| formula | space group | system | theory | remark | result | observed |
|---|---|---|---|---|---|---|
| ordered Ge0.25Si0.75 | R-3m | - | r2SCAN | - | density of states within about 0.4 eV of the Fermi level 0.439 states/eV per atom | - |
| A15 Mo3Al | Pm-3n | - | LDA | - | calculated band gap 0.0 eV | band gap = 0 eV (a metal, no gap) |
| GaIn5P2As4 | P1 | indium-site aluminum (site 1 of 5), 1 of 10 replaced | optB88-vdW | - | calculated gap between filled and empty levels 0.000 eV | - |
| Ni4Ti3 | R-3 | nickel-site platinum (8-fold site), dopant: Pt, 12.5% | PBE | - | lattice constant a 11.36 Å; lattice constant c 5.120 Å; mean distance from the doped site to its 8 nearest neighbours 2.597 Å; change in volume per atom 3.252 % | - |
| vacancy-ordered double perovskite Cs2PtCl6 | Fm-3m | neutral Pt vacancy, 36-atom cell | PBE | - | calculated widest gap near the Fermi level 0.807 eV; calculated gap between filled and empty levels 0.807 eV | undoped Cs2PtCl6 (Fm-3m): optical gap = 2.16 eV (powder) |
| Cd4AuAg3Sb4 | P-43m | - | PET-OMAD-S (machine-learned potential) | - | bulk modulus 69 GPa | - |
| NiPt2Co | Pmmm | - | PBEsol | - | lattice constant a 2.666 Å; lattice constant b 3.620 Å; lattice constant c 5.336 Å; density 16.38 g/cm³; mean distance to the nearest neighbour 2.613 Å; shortest distance between two atoms 2.612 Å | - |
| fcc In | - | - | r2SCAN | - | density of states within about 0.2 eV of the Fermi level 0.437 states/eV per atom; mean Fermi velocity 14.89 10⁵ m/s | - |
| Al4P2AsSb(11-20) | R3m | t_film = 6.1 Å | revTPSS | doubtful: it includes the strain energy of another functional's geometry | surface energy 0.7 J/m2 | - |
| MoN | P63/mmc | O substituting for N, 1 in 16 | MS2 | - | density of states within about 0.4 eV of the Fermi level 0.439 states/eV per atom | - |
| InTe | P63/mmc | 2D form, 3 layers thick | HSE06@PBE | - | electron affinity 4.0 eV | - |
| Fe(001) | Fm-3m | t_film = 11.9 Å | PBE | doubtful | density of states within about 0.2 eV of the Fermi level 1.917 states/eV per atom | - |